ordered Mg1.5Hg0.5OF2 (space group #12) by HSE06 => calculated least direct gap 5.79 eV, density 4.32 g/cm³, energy above competing phases -2 meV/atom
CoMnS2 (space group #122) by r2SCAN => largest atomic moment 4.06 μB, magnetisation 0.30 T, lead of parallel spins over the best other order -249 meV per magnetic atom
Al2O13Sn4Zr (space group #10), (100)-oriented surface by r2SCAN => surface energy 1.39 J/m²
ordered Ba0.5Sr0.5MgTaN3 (space group #13) by a learned potential, on slabs that it relaxed and DFT didn't => mean surface energy of the equilibrium shape, from slabs that a learned potential relaxed and DFT didn't 1.43 J/m², share of the equilibrium shape on its main form of face, from slabs that a learned potential relaxed and DFT didn't 20 %, flatness of the equilibrium shape, from slabs that a learned potential relaxed and DFT didn't 1.3, elongation of the equilibrium shape, from slabs that a learned potential relaxed and DFT didn't 1.01, sphericity of the equilibrium shape, from slabs that a learned potential relaxed and DFT didn't 0.94
AgAlCd2O4 (space group #82) by r2SCAN => volume 14.4 Å³ per atom
AsBa4Se3 (space group #139) by r2SCAN+rVV10 => shear modulus 20 GPa, Young's modulus 52 GPa
Ba4Ta2S9 (space group C2/c) by r2SCAN => energy of formation -1.90 eV per atom
Li2O4SiSr (space group #121) by r2SCAN+U, at the ground state's structure => estimated depth of Ce³⁺'s 5d level below the conduction band 1.57 eV
AsGeN2Sr6 (space group #31) by r2SCAN => volume 26.7 Å³ per atom
Al2BeCu2S6Se4Zn5 (space group #5) by HSE06 => volume 20.0 Å³ per atom
LaLuO5V (space group #62) by HSE06 => calculated least direct gap 3.29 eV, density 6.63 g/cm³, energy above competing phases 44 meV/atom
BNTi2 (space group #194) by r2SCAN => volume 10.2 Å³ per atom
Pt7Rh9Ta4 (space group #123) by r2SCAN => bulk modulus 281 GPa
T′-La2PdO4 (space group I4/mmm) by r2SCAN => volume 14.8 Å³ per atom [experiment: volume = 14.82 Å³/atom (diffraction)]
IrMgOsTa (space group #216), (110)-oriented surface by r2SCAN => surface energy 2.78 J/m²
O9Ta2Zn4 (space group #165), (0001)-oriented surface by r2SCAN => surface energy 0.80 J/m²
ordered LaTa1.5Nb1.5O9 (space group #174) by r2SCAN => mean surface energy of the equilibrium shape 0.43 J/m², flatness of the equilibrium shape 1, elongation of the equilibrium shape 2.08, formation energy of a 5 nm particle -2.871 eV per atom
Ge2Ir3O10 (space group #65) by r2SCAN => bulk modulus 281 GPa
AlAsMgS4Zn3 (space group #1) by r2SCAN => energy of formation -1.03 eV per atom
Be3CdS4 (space group #4) by HSE06 => calculated band gap 4.55 eV
Ag4O5Te (space group #15) by an optimally tuned hybrid (PBE-based) => tuned share of exact exchange at short range 41.0 %, spread of the Wannier function that it's tuned on 0.71 Å²
CuGa2O6P (space group #5), (201)-oriented surface by r2SCAN (remark: may be polar) => surface energy 0.92 J/m²
B2La2N2Ni2OSr (space group #139) by r2SCAN+rVV10 (remark: the magnetic order is undecided) => net moment 0.06 μB per atom
SSi3Th2 (space group #63) by LDA => energy of formation -0.97 eV per atom